Simulation summary

HSE06 gives BaMn2Bi2 (space group I4/mmm, tetragonal) (external pressure of 0.5 GPa) a volume per atom of 30 Å³ per atom.
r²SCAN gives HfCo2Si2 (space group I4/mmm, tetragonal) a volume per atom of 13 Å³ per atom.
PET-OMat-S (machine-learned potential) predicts that Ba4PbTe5 (space group I4/mmm) has a volume per atom of 43 Å³ per atom.
optB86b-vdW predicts that L12 Fe3Ga (space group Pm-3m, cubic) (+2% equibiaxial strain in (001)) has a volume per atom of 12 Å³ per atom. As measured, unstrained Fe3Ga (Pm-3m) has a volume of 12.67 Å³/atom (diffraction).
PBEsol predicts that Pb3Sn3Se2Te4 (space group C2/m, monoclinic) (-1.5% equibiaxial strain in (010)) has a volume per atom of 30 Å³ per atom.
CHGNet 0.3.0 (machine-learned potential) predicts that VPt3 (space group Pm-3m, cubic) (uniaxial strain ∥ [001]: -1.5%) has a volume per atom of 15 Å³ per atom. As measured, unstrained VPt3 (Pm-3m) has a volume of 14.49 Å³/atom (diffraction).
HSE06 gives Ni2AlGe (space group P4/mmm, tetragonal) a volume per atom of 12 Å³ per atom.
optPBE-vdW predicts that AlP3 (space group R-3m) has a volume per atom of 18 Å³ per atom.
MS-B86bl gives Co2GaGe2 (space group P-3m1, trigonal) a volume per atom of 13 Å³ per atom.
PET-MAD-S 1.6 (machine-learned potential) predicts that B2AsSb (space group R3m, rhombohedral) (+2.4% equibiaxial strain in (0001)) has a volume per atom of 17 Å³ per atom.
PET-MAD-S 1.6 (machine-learned potential) gives MgRhSi (space group P-62m, hexagonal) a volume per atom of 15 Å³ per atom.
r²SCAN predicts that Li3Ti3Ir3Sn2Si (space group Imm2, orthorhombic) has a volume per atom of 15 Å³ per atom.
r²SCAN+D3(BJ)+SOC predicts that TiSnPtS6 (space group R3, rhombohedral) (external pressure of 2 GPa) has a volume per atom of 20 Å³ per atom.
SevenNet-l3i5 (machine-learned potential) gives K2CdSnS4 (space group C2) (-0.8% uniaxial strain along [010]) a volume per atom of 30 Å³ per atom.
SevenNet-0 (machine-learned potential) gives Ti4MoCu3 (space group P4mm) a volume per atom of 15 Å³ per atom.
LDA predicts that CaIr2Ge2 (space group Fmmm, orthorhombic) has a volume per atom of 17 Å³ per atom.